| compound | space group | system | functional | remark | result | measured |
|---|---|---|---|---|---|---|
| Ta₂W₂CN₃ | Cm | - | PBEsol | - | mass density 13.13 g cm⁻³; mean nearest-neighbor separation 1.965 Å; a-axis length 13.12 Å; lattice constant b 3.102 Å; unit cell dimension c 5.273 Å; angle between the a and c axes of the conventional cell 112.6 deg | - |
| BaSrRu₂O₆ | Amm2 | +2.4% uniaxial strain along [100] | PBEsol | - | a-axis length 7.640 Å; lattice constant b 3.240 Å; unit cell dimension c 10.19 Å; mass density 6.890 g cm⁻³; mean nearest-neighbor separation 2.120 Å; minimum distance from Sr to its nearest neighbors 2.537 Å | - |
| TaSbO₅ | I4mm | - | PBE | doubtful | directionally averaged hole effective mass (harmonic mean) 1.492 m_0 | - |
| RuAsP | Pmn2₁ | -1.5% uniaxial strain along [001] | PBE | - | lowest zone-center optical phonon frequency (negative if imaginary) 129.6 cm-1 | - |
| K8Te3Se | Pm-3m | - | MACE-MPA-0+D3(BJ) (machine-learned potential) | - | formation energy from the elements -1.05 eV per atom | - |
| spinel MgTi₂O₄ | - | -0.8% biaxial strain in the (001) plane | r2SCAN | - | V/N 10.7 Å³/atom | - |
| Fe₂RhPd₃Ni₂ | Pmmm | - | MACE-MPA-0 (machine-learned potential) | - | bulk modulus B 179 GPa | - |
| CdZnW2O8 | P2 | - | PET-MAD-S 1.6 (machine-learned potential) | - | V/N 11.7 Å³/atom | - |
| CdBeSSe | P3m1 | - | r2SCAN | - | V/N 21.1 Å³/atom | - |
| MnFe₂Pt | Pmm2 | +3% biaxial strain in the (100) plane | r2SCAN | - | net magnetization 2.51 μ_B/atom | - |
| Al3PAs2 | I-4m2 | - | GFN1-xTB (tight binding) | - | C44 41.25 GPa; Poisson's ratio νH in the Hill approximation 0.300; Vickers hardness HV from an empirical formula 4.733 GPa; longitudinal sound velocity vl (polycrystalline) 5.714 km/s; transverse elastic wave velocity in the polycrystal 3.052 km/s; elastic Debye temperature θD 364.9 K | - |
| GeGa₂Te₄ | R3̄m | - | r2SCAN+rVV10 | - | formation energy from the elements -0.17 eV per atom | - |
| potassium calcium iodide | Pm3̄m | - | PBEsol | - | V/N 44.5 Å³/atom | - |
| GaAl3Sb2As2 | Pm | -1% uniaxial strain along [010] | HSE06@PBE | - | calculated band-gap energy 1.01 eV | - |
| CdZnSn₂O₆ | R3 | - | HSE06@PBE | - | calculated direct gap Eg,dir 3.054 eV | - |
| PtHg₄ | Im3̄m | - | SevenNet-0 (machine-learned potential) | - | V/N 26.3 Å³/atom | volume = 23.83 Å³/atom (diffraction) |
| thallium(I) iodide | - | two-dimensional structure, +3% biaxial strain in its plane | PBE0@PBE | - | calculated direct gap Eg,dir 4.344 eV | - |
| ScSbTe₃ | C2 | - | r2SCAN | - | calculated band-gap energy 0.45 eV | - |
| ordered Mg₀.₄Hg₀.₆Te | Imm2 | - | LDA | - | calculated direct gap Eg,dir 0.212 eV | - |
| D022-TiGa3 | I4/mmm | -2% uniaxial strain along [110] | PBE | - | V/N 15.7 Å³/atom | unstrained TiGa3 (I4/mmm): volume = 15.75 Å³/atom (diffraction) |
| spinel MgRh₂O₄ | Fd3̄m | +1% biaxial strain in the (111) plane | PBEsol | - | electron effective mass 0.70 m_0 | - |
| Cd₄Hg₂S₃Se₃ | P3m1 | - | Stillinger-Weber (force field) | - | V/N 26.3 Å³/atom | - |
| ScRh₆C₂Se₂ | Pm | +3% biaxial strain in the (010) plane, other dimensions held | PBEsol | - | DOS within ~0.4 eV of EF 0.637 states/eV per atom; mean in-plane normal stress in the tension-positive convention 7.319 GPa | - |
| Sc₂Co₇B₃ | P6/mmm | - | PBE | - | a-axis length 4.893 Å; unit cell dimension c 12.67 Å | - |